Calculated properties

Compound  Space group  System  lab value  Functional  Remark  Result
NaAgS (sodium silver sulfide)  F-43m, #216  -  -  RPA@r2SCAN  -  formation energy -0.73 eV per atom
Ti3WRu4 intermetallic  P4/mmm, #123  -  -  PET-OMat-S (machine-learned potential)  -  formation energy -0.50 eV per atom
ZrAu2Al  P63/mmc  -  -  HSEsol  -  calculated band gap 0.00 eV
CABB double perovskite  -  at 2 GPa  Cs2AgBiBr6 (Fm-3m): highest zone-centre phonon 177 cm⁻¹ (by Raman spectroscopy, on a single crystal)  PBEsol  without LO-TO splitting  highest zone-center phonon frequency 196 cm⁻¹